Experiment gives unstrained SrCr2As2 (I4/mmm) a = 3.918, c = 13.05 Å. We ran PBE on SrCr₂As₂ (I4/mmm) (+3.6% uniaxial deformation along [001]) and found that its unit-cell parameter a is 3.878 angstrom, its c-axis lattice parameter is 13.58 angstrom, its mass per unit volume is 5.555 g/cc, its ⟨dNN⟩ is 2.655 angstrom, its shortest bond length from Cr to its first coordination sphere is 2.496 angstrom and its largest Cr–ligand distance in the first coordination shell is 2.742 angstrom.

We ran r²SCAN+rVV10 on PbBeS₂ (P6̄m2) and found that its hole eff. mass (directional harmonic avg.) is 1.159 m₀.

We ran PBE on TaSiC₂ (P6₃mc) (at p = 9 GPa) and found that its unit-cell parameter a is 3.166 angstrom, its c-axis lattice parameter is 10.98 angstrom, its mass per unit volume is 8.122 g/cc, its ⟨dNN⟩ is 1.940 angstrom, its shortest bond length from C to its first coordination sphere is 1.907 angstrom and its largest C–ligand distance in the first coordination shell is 2.144 angstrom.

Experiment gives SiC (P63mc) a band gap of 3.0 eV (6H, indirect). When 6H-SiC (P63mc) (started as P63mc (form 2)) is calculated with RPBE, the computed band gap Eg is 2.2 eV.

We ran r2SCAN on a nanosheet of InS and found that its IP is 6.6 eV.

We ran r2SCAN on MnSiN₂ (Pna2₁) ((010) biaxial strain, ε = -0.5%) and found that its hole eff. mass (directional harmonic avg.) is 1.322 m₀, its largest on-site spin moment is 4.261 μB, its strain-induced change in total energy is 0.609 meV per atom and its average in-plane stress (tensile positive) is -1.609 GPa.

Experiment gives unstrained La2O3 (P-3m1) a density of 6.51 g/cm³ (approximate). Experiment gives unstrained La2O3 (hexagonal, P-3m1) a = 3.937, c = 6.13 Å. When hexagonal La₂O₃ (P3̄m1) ((0001) biaxial strain, ε = -1.5%) is calculated with PBEsol, the unit-cell parameter a is 3.846 angstrom, the c-axis lattice parameter is 6.152 angstrom, the mass per unit volume is 6.864 g/cc, the ⟨dNN⟩ is 2.396 angstrom, the shortest bond length from La to its first coordination sphere is 2.323 angstrom and the largest La–ligand distance in the first coordination shell is 2.687 angstrom.

We ran PBE+U on Lu3CoO6 (Cmc21) and found that its E_form is -3.4 eV atom⁻¹.

When B2 CuPd is calculated with SCAN (remark: doubtful), the electronic density of states near the Fermi level (within about 0.2 eV) is 0.628 states/eV per atom.

As measured, SrSi2 (P4132) has a = 6.534 Å (polycrystal, powder X-ray diffraction) and a density of 3.35 g/cm³ (cubic). When SrSi2 (P4132) is calculated with PBE, the unit-cell parameter a is 6.556 angstrom, the mass per unit volume is 3.389 g/cc and the ⟨dNN⟩ is 2.688 angstrom.

When ordered Sc₀.₅In₀.₅N (Pmmm) is calculated with PBEsol, the E_form is -0.9 eV atom⁻¹.

When HfCrCN (P3m1) is calculated with PET-OMat-S (machine-learned potential), the wavenumber of the lowest-lying optical phonon at the Brillouin zone centre (negative if imaginary) is 193.0 cm⁻¹.